crystal & symmetry & functional & cell volume per atom [Å³/atom] & experiment \\
\hline
Sr3Hf4N7 & P21/m & r²SCAN & 14 & - \\
cubic Ge12Si11 & Pm-3n & r2SCAN+rVV10 & 24 & - \\
Ti8O15 & C2/m & r²SCAN & 11 & Ti8O15 (P-1): volume = 10.51 Å³/atom (diffraction) \\
In2(CN2)3 & C2/m & r2SCAN+rVV10 & 14 & - \\
tetragonal WBaS4 & I41/a & r2SCAN+rVV10 & 28 & - \\
rhombohedral ReCu2Cl6 & R-3 & optB88-vdW & 22 & - \\
rhombohedral PuBO3 & R-3c & r²SCAN & 13 & - \\
monoclinic IrOsSiP3 & Pm & r²SCAN & 15 & - \\
orthorhombic BiAgCuY5 & Fmmm & GGA-PBEsol & 26 & - \\
orthorhombic AuSr & Cmcm & r2SCAN+rVV10 & 29 & AuSr (P21/m): volume = 29.10 Å³/atom (diffraction) \\
Ca3Mg2Se5 & I-4 & r2SCAN+rVV10 & 24 & - \\
TiTeO5 & P21/c & r2SCAN+rVV10 & 11 & - \\
Li6Ag3Ta15O44 & R-3 & r²SCAN & 12 & - \\
cubic ThPd6LaSe4S4 & P23 & r²SCAN & 21 & - \\
tetragonal Gd2Ge2O7 & P41212 & BEEF-vdW & 14 & Gd2Ge2O7 (P1): volume = 13.02 Å³/atom (diffraction) \\
orthorhombic Al2MgSiP4 & Pmn21 & r2SCAN+rVV10 & 21 & - \\
orthorhombic Cd5S5HCl & Pmn21 & r2SCAN+rVV10 & 24 & - \\
monoclinic MnNiF8 & P2/c & r2SCAN+rVV10 & 11 & - \\
hexagonal BiLu3Rb4O8 & P63/mmc & r2SCAN+rVV10 & 17 & - \\
NbMoAs2S4 & P-1 & r²SCAN & 21 & - \\
monoclinic Ce2GeSi & P21/m & r²SCAN & 25 & - \\
trigonal BaC2 & P3121 & r²SCAN & 23 & - \\
rhombohedral CuLiO2 & R-3m & r²SCAN & 9 & - \\
monoclinic Zn7Sb16TeF64 & C2/m & rev-vdW-DF2 & 15 & - \\
orthorhombic Cd4Hg2Au2Pd3 & Cmmm & GGA-PBEsol & 18 & - \\
orthorhombic In2CdGeN4 & Pmn21 & r²SCAN & 14 & - \\
YZn2 & Fd-3m & r²SCAN & 19 & - \\
monoclinic RhSmO3 & P21/m & r2SCAN+rVV10 & 12 & RhSmO3 (Pnma): volume = 11.81 Å³/atom (294 K, diffraction) \\
cubic Pt3Li2B & P4332 & r²SCAN & 13 & volume = 12.84 Å³/atom (diffraction) \\
rhombohedral Sn3TiCa4O12 & R-3 & MS2 & 13 & - \\
monoclinic V4IrSc3O16 & P2 & r2SCAN+U & 10 & - \\
cubic Mg4BaTe5 & P213 & r2SCAN+rVV10 & 35 & - \\